ordered HfTe0.5Se0.5S, nanosheet by rSCAN → electron affinity 5.0 eV
trigonal ordered In0.5Ga0.5P [P3m1], +2% uniaxial strain along [0001] by GW (G0W0@PBE) → theoretical band-gap energy 1.2 eV; vs experiment: In0.5Ga0.5P (phase not stated): band gap 1.83 eV (p-type)
cubic spinel Ge3N4, at 6 GPa by DFT-PBEsol → unit-cell edge length a 8.164 Å, mass density 6.689 g cm⁻³, average nearest-neighbor distance 1.907 Å, mean first-shell distance at the Ge site 1.954 Å; vs experiment: Ge3N4 (γ, spinel, Fd-3m) at ambient pressure: a = 8.213 Å, density 6.57 g/cm³
trigonal HfTiNbN3 [P3m1] by DFT-PBEsol → volume 10 Å³ per atom
HfSi2C3 [P3m1] by DFT-PBEsol → mass density 6.212 g cm⁻³, average nearest-neighbor distance 1.930 Å, unit-cell edge length a 3.217 Å, c-axis length 16.15 Å, mean Hf-site bond distance (CN = 4) 2.107 Å
tetragonal ScNbO4 [P-4m2] by DFT (r2SCAN) → theoretical min. direct gap 2.631 eV; vs experiment: ScNbO4 (monoclinic wolframite-type, P2/c): band gap 4.8 eV (powder, UV-vis diffuse reflectance)
tetragonal Ba2NbSnO6 [I4/m] by WC → density of states within about 0.2 eV of the Fermi energy 0.186 states/eV per atom
orthorhombic Hf2ZrTaO8 [Amm2], -3% uniaxial strain along [010] by PET-OMat-S (machine-learned potential) → E_strained − E_unstrained 7.025 meV per atom, uniaxial tensile stress (negative in compression) -6.798 GPa
tetragonal ordered Ge0.5Si0.5O2 [I-4], +1.5% biaxial strain in the (001) plane by DFT (r2SCAN) → theoretical band-gap energy 5.4 eV
SiO2 [C2221] by DFT (LDA) (remark: without LO-TO splitting) → highest Γ-point phonon frequency 1255 1/cm; vs experiment: SiO2 (P42/mnm): highest zone-centre phonon 966.2 cm⁻¹ (Raman)
orthorhombic ordered In0.8Ga0.2P [Imm2], -3.6% uniaxial strain along [001], other dimensions held by LAK → harmonic mean of the directional hole effective masses 0.268 m_0
trigonal ordered In0.5Ga0.5Sb [P3m1] by DFT-PBEsol → volume 32 Å³ per atom